First-principles data

HSE06 with spin-orbit coupling predicts that PbSiC2 in P3m1 has a theoretical band gap of 1.5 eV. hybrid DFT (HSE06) gives Ca10O(AsO4)6 in P-6, #174 a theoretical band gap of 3.9 eV. HSEsol predicts that Y7Sc4AlN12 in Cm has a theoretical band gap of 1.3 eV. hybrid DFT (HSE06) gives CdIn2SiP4 in I-42m a theoretical band gap of 2.1 eV. DFT (r2SCAN) predicts that RuTaO4 in C2/m has a theoretical band gap of 0.0 eV. hybrid DFT (HSE06) predicts that Cu3Sn2Si3P6 in I-43m has a theoretical band gap of 0.5 eV. hybrid DFT (HSE06) gives Pr6OsBr10 in P-1 (remark: 4f levels left out) a theoretical band gap of 0.5 eV. r²SCAN+rVV10 gives Rb4PbSnGe2 in I-4 a theoretical band gap of 1.1 eV. hybrid DFT (HSE06) gives CuAsO2 in Pbcm, #57 a theoretical band gap of 3.0 eV. DFT (r2SCAN) predicts that NaBa2AlO4 in P213, #198 has a theoretical band gap of 3.9 eV. hybrid DFT (HSE06) gives Bi2TiO5 in P21, #4 a theoretical band gap of 3.0 eV. r²SCAN+rVV10 gives CsLaY2F10 in I4/mmm, #139 a theoretical band gap of 7.3 eV. r²SCAN+rVV10 gives LiRuRhSn in F-43m, #216 a theoretical band gap of 0.0 eV. DD-r²SCANH with spin-orbit coupling predicts that Cu2BeSiTe4 in I-4, #82 has a theoretical band gap of 1.1 eV. DFT (r2SCAN) predicts that LaAgO3 in Pbcm, #57 has a theoretical band gap of 1.6 eV. hybrid DFT (HSE06) predicts that AgMgAlS3 in C2221, #20 has a theoretical band gap of 2.8 eV. hybrid DFT (HSE06) predicts that WSi2N4 in P63/mmc, #194 has a theoretical band gap of 2.6 eV. r²SCAN+rVV10 gives CuInHfS4 in Imma, #74 a theoretical band gap of 0.5 eV. hybrid DFT (HSE06) gives W9S16 in Cmcm a theoretical band gap of 1.2 eV. DFT (PBEsol) predicts that Hf4Ta2TlB8Bi in Imm2, #44 has a theoretical band gap of 0.0 eV. an optimally tuned hybrid with spin-orbit coupling gives NaMg2GaTe4 in Pmn21, #31 a theoretical band gap of 3.2 eV. r²SCANh gives Zn16PbSn8Si7P32 in P-4, #81 a theoretical band gap of 2.0 eV. r²SCANh predicts that Nb8B8O31S in Cm, #8 has a theoretical band gap of 3.0 eV. hybrid DFT (HSE06) predicts that GaAl3O6 in R-3 has a theoretical band gap of 6.9 eV. Experiment gives GaAl3O6 (alloy, R-3c) a band gap of 7.88 eV (film, XPS energy-loss onset).